TiMoRu3Co3 intermetallic in P-4m2, no. 115 was studied in r2SCAN+rVV10, where its N(E) within ~0.2 eV of E_F equals 0.965 states/eV per atom.
Mg2ScSn intermetallic in P4/mmm, no. 123 (under biaxial strain of +2.4% in the (001) plane, other dimensions fixed) was studied in r2SCAN+SOC, where its N(E) within ~0.2 eV of E_F equals 0.367 states/eV per atom, its average Fermi velocity equals 6.545 10⁵ m/s, its total energy per atom referenced to zero strain equals 11.85 meV/atom and its average in-plane stress (tensile positive) equals 3.458 GPa.
Ge2SSeTe2 in P3m1 was studied in HSE, where its N(E) within ~0.2 eV of E_F equals 0.585 states/eV per atom.
Within LDA, MoPt2Ni in P4/mmm is found to have a N(E) within ~0.2 eV of E_F of 1.023 states/eV per atom and an average Fermi velocity of 4.061 10⁵ m/s.
Hf2Rh intermetallic in I4/mcm, no. 140 was studied in vdW-DF3-opt1, where its N(E) within ~0.2 eV of E_F equals 1.207 states/eV per atom.
the titanium silicide Ti2Si in P-62m, no. 189 was studied in OFR2, where its N(E) within ~0.2 eV of E_F equals 0.557 states/eV per atom.
Within r2SCAN+SOC, MnGa2 intermetallic in P4/mmm, no. 123 is found to have a N(E) within ~0.2 eV of E_F of 0.401 states/eV per atom, a highest spin magnetic moment among all atomic sites of 2.504 Bohr magnetons and a maximum on-site orbital magnetic moment (absolute value) of 0.002 Bohr magnetons.
Within MS2, the molybdenum boride Mo2B3 in Imm2, no. 44 is found to have a N(E) within ~0.2 eV of E_F of 0.326 states/eV per atom.
WTaRu6 intermetallic in P-6m2, no. 187 was studied in LDA, where its N(E) within ~0.2 eV of E_F equals 1.301 states/eV per atom.
Within r²SCAN, the calcium gallium oxide Ca3GaO in Pm-3m, no. 221 (under biaxial strain of +1.6% in the (001) plane, other dimensions fixed) is found to have a N(E) within ~0.2 eV of E_F of 0.646 states/eV per atom, a total energy per atom referenced to zero strain of 4.242 meV/atom and an average in-plane stress (tensile positive) of 1.892 GPa.
Within HSE12s, infinite-layer SrCuO2 in P4/mmm is found to have a N(E) within ~0.2 eV of E_F of 0.139 states/eV per atom.
Within HSE, the hafnium molybdenum nitride HfMoN2 in Pmmn, no. 59 is found to have a N(E) within ~0.2 eV of E_F of 0.407 states/eV per atom.
Heusler TaCo2Al (-1.5% isotropic strain within the (001) plane) was studied in M06-SX, where its N(E) within ~0.2 eV of E_F equals 0.123 states/eV per atom, its spin polarisation of the electronic states near the Fermi level equals 78.42 % and its highest spin magnetic moment among all atomic sites equals 1.397 Bohr magnetons. Experiment gives unstrained TaCo2Al (Fm-3m) an ordered moment of 0.75 μB (for Co).
Within GGA-PBEsol, the copper nitride Cu3N in P6322, no. 182 (lattice fixed to that of Ni3N) is found to have a N(E) within ~0.2 eV of E_F of 0.371 states/eV per atom.
RhAg in P-3m1 was studied in rSCAN, where its N(E) within ~0.2 eV of E_F equals 1.079 states/eV per atom and its average Fermi velocity equals 3.494 10⁵ m/s.
the titanium aluminum nitride Ti2AlN in R-3m, no. 166 was studied in MS-B86bl, where its N(E) within ~0.2 eV of E_F equals 0.443 states/eV per atom and its average Fermi velocity equals 3.512 10⁵ m/s.